First-principles data

PET-OMat-S (machine-learned potential) predicts that ordered Sn₀.₂₅Si₀.₇₅ [No. 115] (-0.75% biaxial strain in the (001) plane) has a volume per atom of 24 Å3/atom.

PBEsol predicts that niobium iron antimonide half-Heusler has a computed band gap Eg of 0.5 eV. When NbFeSb (F-43m) is measured, the band gap is 0.51 eV (at an unstated temperature, from high-temperature transport measurements).

PBE gives CdTe (cadmium telluride) [No. 194] a volume per atom of 29 Å3/atom. Measurements on CdTe (F-43m) find a volume of 34.01 Å³/atom (diffraction).

PET-OMAD-S (machine-learned potential) predicts that Sc2C [P-3m1] (on the lattice of Ta2C) has a softest optical mode frequency at q = 0 (negative if unstable) of 261.2 1/cm.

HSE06 predicts that antifluorite rubidium telluride (-3% uniaxial strain along [001], other dimensions held) has a computed minimum direct band gap of 2.857 eV.

PET-OMAD-S (machine-learned potential) predicts that ScInYN₃ [No. 156] has a single-crystal elastic constant C44 of 80.35 GPa, a Poisson's ratio (Hill) of 0.266, a longitudinal sound speed in the polycrystalline material of 6.943 km/s, a speed of sound (shear waves, polycrystal) of 3.921 km/s and a Debye characteristic temperature from elastic data of 557.5 K.

LDA predicts that WP (tungsten phosphide) [No. 187] has an in-plane ρλ product of 11.84 10⁻¹⁶ Ω m² and a c-axis resistivity–mean free path product of 8.000 10⁻¹⁶ Ω m².

r²SCAN predicts that CaCAs₂ [No. 166] has a single-crystal elastic constant C11 of 32.19 GPa, a single-crystal elastic constant C12 of 22.64 GPa, a single-crystal elastic constant C13 of 25.85 GPa, a single-crystal elastic constant C33 of 71.88 GPa and a single-crystal elastic constant C44 of -2.45 GPa.